Simulation summary

compound & space group & system & functional & remark & highest optical phonon frequency at Γ [cm⁻¹] & observed \\
\hline
AgAlSiSe4 & I-4 & +2% uniaxial strain along [001] & PBEsol & without LO-TO splitting & 416 & - \\
8H-SiC & - & at 5 GPa & r2SCAN & without LO-TO splitting & 985 & SiC (3-layer polytype, F-43m) at ambient pressure: highest zone-centre phonon 795 cm⁻¹ (Raman) \\
AsF3 & Pna2_1, no. 33 & at 1.5 GPa & HSE06+D3(BJ) & without LO-TO splitting & 724 & - \\
ordered In0.25Al0.75P0.75Sb0.25 & P3m1, no. 156 & - & PET-OMat-S (machine-learned potential) & without LO-TO splitting & 421 & - \\